Simulation summary

vdW-DF-C09 run on hexagonal Fe2 Ge1 Sn1 (P6̄m2) (remark: doubtful: it includes the strain energy of another functional's geometry) finished: ΔH_f = 0.0 eV/atom
rVV10 run on rhombohedral Bi2 Ge1 Te4 (R3m) finished: ΔH_f = -0.2 eV/atom [expt.: Bi2 Ge1 Te4 (alloy, R-3m): formation enthalpy -114 kJ/mol (quantitative DTA)]
PET-OMat-S (machine-learned potential) run on monoclinic As3 Au2 (C2/m) finished: ΔH_f = 0.0 eV/atom
PET-OMAD-S (machine-learned potential) run on monoclinic Hf1 Se2 Te2 Zr1 (P2/m), two-dimensional crystal, thickness 1 layer (remark: doubtful: it includes the strain energy of another functional's geometry) finished: ΔH_f = -1.1 eV/atom
PET-OMAD-S (machine-learned potential) run on orthorhombic WTe₂, two-dimensional crystal, thickness 1 layer (remark: doubtful: it includes the strain energy of another functional's geometry) finished: ΔH_f = -0.1 eV/atom
DFT-LDA run on orthorhombic N2 O1 Si2 (Cmc2₁) (remark: doubtful: it includes the strain energy of another functional's geometry) finished: ΔH_f = -2.0 eV/atom [expt.: formation enthalpy -887.5 kJ/mol, or -1.84 eV/atom (sinoite, 298.15 K)]
SevenNet-0 (machine-learned potential) run on monoclinic Ge1 Pt2 Si1 (P2₁/m) finished: ΔH_f = -0.6 eV/atom
PET-OMAD-S (machine-learned potential) run on orthorhombic Al4 As1 P1 Sb2 (Pmm2) finished: ΔH_f = -0.3 eV/atom
GGA-PBE run on alpha-cristobalite GeO₂ (P4₁2₁2) (remark: doubtful: it includes the strain energy of another functional's geometry) finished: ΔH_f = -1.6 eV/atom [expt.: GeO2 (phase not stated): formation enthalpy -538 kJ/mol (298 K)]
GGA-PBEsol run on trigonal Au3 Li2 Rb1 (P3̄m1) (remark: doubtful: it includes the strain energy of another functional's geometry) finished: ΔH_f = -0.3 eV/atom
GGA-PBEsol run on orthorhombic As5 Ga1 In4 (Imm2) finished: ΔH_f = -0.2 eV/atom
GGA-PBEsol run on monoclinic Ca1 F4 Hf2 O4 Zn1 (Cm) finished: ΔH_f = -3.3 eV/atom
PBEsol+D3(BJ) run on In4Ga4S3Se5 (Pm) (remark: doubtful: it includes the strain energy of another functional's geometry) finished: ΔH_f = -0.5 eV/atom
DFT-LDA run on TiSi (Cmmm) finished: ΔH_f = -0.6 eV/atom [expt.: TiSi (Pnma): formation enthalpy -39.2 kcal/mol (298 K)]
GGA-PBEsol run on orthorhombic Si2 Ta1 Ti1 (Immm) (remark: doubtful: it includes the strain energy of another functional's geometry) finished: ΔH_f = -0.5 eV/atom
GGA-PBE run on orthorhombic Ba2 O12 Pb1 Sn1 Ti4 (Amm2) finished: ΔH_f = -2.7 eV/atom
SevenNet-l3i5 (machine-learned potential) run on orthorhombic Al1 In1 N5 Sc1 Y2 (Imm2) finished: ΔH_f = -1.1 eV/atom
GGA-PBE run on trigonal Ba5 Nb2 O15 Ta2 (P3̄m1) (remark: doubtful: it includes the strain energy of another functional's geometry) finished: ΔH_f = -2.9 eV/atom
PBE+D4 run on monoclinic Cd4 S1 Se1 Te4 Zn2 (C2) finished: ΔH_f = -0.5 eV/atom
LAK run on orthorhombic-I HfO₂ (Pbca) (remark: doubtful: it includes the strain energy of another functional's geometry) finished: ΔH_f = -3.9 eV/atom [expt.: HfO2 (monoclinic, P21/c): formation enthalpy -1113 kJ/mol (298 K)]
PET-OMat-S (machine-learned potential) run on 2H-NbSe2 (P63/mmc), sheet, 1 layer (remark: doubtful: it includes the strain energy of another functional's geometry) finished: ΔH_f = -0.8 eV/atom
GGA-PBEsol run on trigonal Cd2 I1 P1 (P3m1) finished: ΔH_f = -0.3 eV/atom
PET-OMat-S (machine-learned potential) run on triclinic As1 Bi3 Ni4 P4 (P1) finished: ΔH_f = -0.1 eV/atom
vdW-DF-C09 run on orthorhombic O4 Ru1 W1 (Cmmm) (remark: doubtful: it includes the strain energy of another functional's geometry) finished: ΔH_f = -1.7 eV/atom